First-principles data

DFT (r2SCAN) gives Mg2CrTaN4 (space group P2/m) a theoretical band gap of 0.65 eV.
DFT-PBEsol predicts that Y6N5F (space group C2/m) (-2% biaxial strain in the (001) plane) has a theoretical band gap of 0.00 eV.
hybrid DFT (HSE06) predicts that Cd2ZnTi (space group P4/mmm) (at the lattice parameters of TiZnIn2) has a theoretical band gap of 0.00 eV.
DFT (LDA) gives Ti4S5Se2Te (space group P3m1) (at the lattice parameters of Mo4S5Se2Te) a theoretical band gap of 0.00 eV.
DFT (r2SCAN) gives AlIn3NAs3 (space group R3m) a theoretical band gap of 0.00 eV.
GW (G0W0@r2SCAN) gives Zn2Cd4S3Te3 (space group Cm) (-0.5% equibiaxial strain in (001)) a theoretical band gap of 1.14 eV.
LAK predicts that PbFeBa2O6 (space group Fm-3m) (under an applied pressure of 9 GPa) (remark: not the ground state) has a theoretical band gap of 0.00 eV.
SCAN0 predicts that Mg2Ge2P3As (space group C2) has a theoretical band gap of 2.80 eV.
DD-RSH-CAM gives C5H4N2O3Se2 (space group P-1) (under an applied pressure of 2 GPa) a theoretical band gap of 3.97 eV.
HSEsol predicts that RbKSe2O8F2 (space group P1) (-3% equibiaxial strain in (010)) has a theoretical band gap of 5.19 eV.
TASK predicts that Y6Ir3CoNi2Zn3 (space group Imm2) (-2.25% uniaxial strain along [001]) has a theoretical band gap of 0.00 eV.
SOGGA predicts that NbSiSe (space group P4/nmm) (+0.8% equibiaxial strain in (001)) has a theoretical band gap of 0.00 eV.
TPSSh gives C14H14N4O6 (space group P-1) a theoretical band gap of 2.97 eV.
mBEEF gives IrCaO3 (space group P6322) (under an applied pressure of 6 GPa) a theoretical band gap of 0.00 eV. Experiment gives IrCaO3 (post-perovskite, Cmcm) at ambient pressure a band gap of 0.34 eV (resistivity).
HSE06+D3(BJ) gives C26H26Br2N2S3 (space group P-1) a theoretical band gap of 1.55 eV.
DD-r2SCANH predicts that RbScGaF7 (space group Amm2) (+2.4% uniaxial strain along [001]) has a theoretical band gap of 10.16 eV.